- B2 NiAl [Pm-3m]: EAM (force field) elastic constant C11 114.2 GPa, elastic constant C12 95.87 GPa, elastic constant C13 95.28 GPa, elastic constant C33 74.68 GPa, elastic constant C44 64.40 GPa; vs measured: C11 211.5 GPa (single crystal), C12 143.2 GPa (single crystal), C44 112.1 GPa (B2)
- ZrTi5 [P-6m2], +1% uniaxial strain along [11-20]: DFT (PBEsol) cell volume per atom 17.7 Å³ per atom
- KFeF3 [I4/mcm]: PBEsol+U total magnetic moment per atom 0.80 μB/atom
- Cd2ZnTe3 [I-4m2], at 1 GPa: HSE06@PBE calculated E_g^dir 1.698 eV
- HfTiO4 [Cm]: DFT (r2SCAN) min. optical phonon freq. at Γ (imag. as negative) 58.68 cm⁻¹, average high-frequency dielectric constant 4.504, zero-frequency electronic refractive index (directional average) 2.122; vs measured: HfTiO4 (orthorhombic, Pbcn): refractive index 2.2 (film, at 550 nm, annealed, XPS Hf:Ti 0.38:0.62)
- Ru4C3Si [R3]: PET-OMat-S (machine-learned potential) elastic constant C44 30.81 GPa, polycrystalline Poisson's ratio ν (Hill average) 0.372, longitudinal wave speed c_L in a polycrystal 4.852 km s⁻¹, transverse elastic wave velocity in the polycrystal 2.189 km s⁻¹, Debye temperature from elastic wave velocities 321.6 K
- In2GaSe3, ultrathin sheet, +1% uniaxial strain along the shortest lattice vector: DFT (PBEsol) unit cell dimension a 3.948 Å, b-axis length 20.30 Å, mean nearest-neighbour (NN) spacing 2.554 Å, thickness d from the bottommost to the topmost atom 5.504 Å, min. Ga–1NN distance 2.457 Å, longest Ga bond length in the first coordination shell 2.500 Å
- NaMgAs [P4/nmm]: DFT (PBE) calculated E_g^dir 0.960 eV
- Ge5SiN8 [F-43m], +2% biaxial strain in the (111) plane: HSE06@PBE calculated E_g^dir 2.687 eV
- Au3Ag3Ga2 [P-6m2]: PET-OMat-S (machine-learned potential) elastic constant C11 109.6 GPa, elastic constant C12 95.56 GPa, elastic constant C13 81.78 GPa, elastic constant C33 98.05 GPa, elastic constant C44 -28.28 GPa
- TiSi2O6 [C2]: DFT (PBE) cell volume per atom 15.4 Å³ per atom
- ordered Ta0.5Nb0.5C [P-6m2]: DFT (PBEsol) near-Fermi-level density of states (DOS, window half-width ≈ 0.2 eV) 0.210 states/eV per atom
- monoclinic ZrO2: PBE0@PBE calculated E_gap 6.31 eV; vs measured: band gap 5.83 eV (monoclinic, direct)
- ZrCoAs [P-42m]: RPBE cell volume per atom 17.7 Å³ per atom
- ordered AlP0.5As0.5 [P3m1], +3% (0001) biaxial strain, out-of-plane dimension fixed: MACE-MPA-0 (machine-learned potential) (remark: without LO-TO splitting) maximum zone-center phonon frequency (no LO-TO splitting) 357 cm⁻¹
- FeCoPtNi [Pmmm]: MACE-MPA-0 (machine-learned potential) (remark: without LO-TO splitting) maximum zone-center phonon frequency (no LO-TO splitting) 227 cm⁻¹